DFT results

H2O6Sb2Ti (P-3m1) by LDA+U -> mean electron mass 0.52 m_e
As2MgO6 (Cmmm) by DFT-PBE (remark: doubtful: it includes the strain energy of another functional's geometry) -> energy of formation -1.3 eV/atom
Mg3S8Zn5 (Pm), +1% biaxial strain in the (100) plane by DFT (LDA) -> mean electron mass 0.19 m_e
O6Sc2TiY (R32) by BLYP -> net moment 0.1 μB/atom
AsIn2P (P-4m2), at 1 GPa by DFT-PBE -> volume 28 Å³/atom
SrCaTi2O6 (I-42m), -4.5% biaxial strain in the (001) plane by DFT-PBEsol -> volume 11 Å³/atom
Se7Sn2TeW2 (P3m1) by rev-vdW-DF2 -> energy of formation -0.2 eV/atom
AgCsP2S6 (Imm2) by DFT-PBEsol (remark: doubtful) -> hole mass (harmonic mean over directions) 1.466 m_e
ZrSn3Se8 (R-3m), on the lattice of ZrSn3S8 by DFT (LDA) -> density of states within about 0.4 eV of the Fermi level 0.273 states/eV per atom
NiSi (Pmmn), +2.4% uniaxial strain along [010], other dimensions held by MACE-MPA-0 (machine-learned potential) (remark: doubtful: it relaxed to a cell whose proportions differ from the given one's by over 8%) -> lowest optical phonon at the zone centre (negative if imaginary) 146.4 cm⁻¹
SnWO5 (Amm2) by vdW-DF -> calculated smallest direct gap 0.648 eV
WMo3Se8 (Pmm2) by DFT-PBEsol (remark: doubtful: it includes the strain energy of another functional's geometry) -> energy of formation -0.7 eV/atom
FeSi2 (P6/mmm) by DFT-PBE (remark: doubtful) -> volume 12 Å³/atom; vs observed: FeSi2 (P4/mmm): volume = 12.88 Å³/atom (diffraction)
AlCuNiPt (F-43m) by DFT-PBE -> energy of formation -0.4 eV/atom
Sr2TiNbO6 (Fm-3m), +0.5% uniaxial strain along [110] by PET-MAD-S 1.6 (machine-learned potential) -> energy relative to the unstrained cell 0.252 meV/atom, uniaxial stress, positive in tension 1.248 GPa
CuGeIn2O6 (P-6m2) by DFT-r2SCAN -> lattice constant a 3.437 Å, lattice constant c 11.46 Å, density 6.544 g/cm³, mean distance to the nearest neighbour 1.948 Å, shortest distance from O to its first shell of neighbours 1.803 Å, longest distance from O to its first shell of neighbours 2.104 Å
half-Heusler CoSbTi, -3% biaxial strain in the (111) plane, other dimensions held by revPBE -> energy relative to the unstrained cell 32.84 meV/atom
In6Ga2Te7S (Amm2) by DFT (LDA) -> calculated band gap 0.0 eV
Sb4Se3Te3 (P-1) by r2SCAN+D3(BJ) -> volume 30 Å³/atom
As2LuPZn3 (P-6m2) by PBE0@PBE -> calculated smallest direct gap 2.372 eV
CGeSi2 (R3m), +1% uniaxial strain along [0001] by DFT-PBEsol -> density of states within about 0.2 eV of the Fermi level 0.232 states/eV per atom
rutile NbO2 by SCAN -> density of states within about 0.2 eV of the Fermi level 0.483 states/eV per atom
Bi4Ca2MnZr (P-4m2) by DFT-PBE -> density of states within about 0.2 eV of the Fermi level 0.535 states/eV per atom, spin polarisation near the Fermi level -55.98 %, largest spin moment on one atom 3.571 μB
Al3AsP2 (P3m1) by GFN1-xTB (tight binding) -> elastic constant C44 29.79 GPa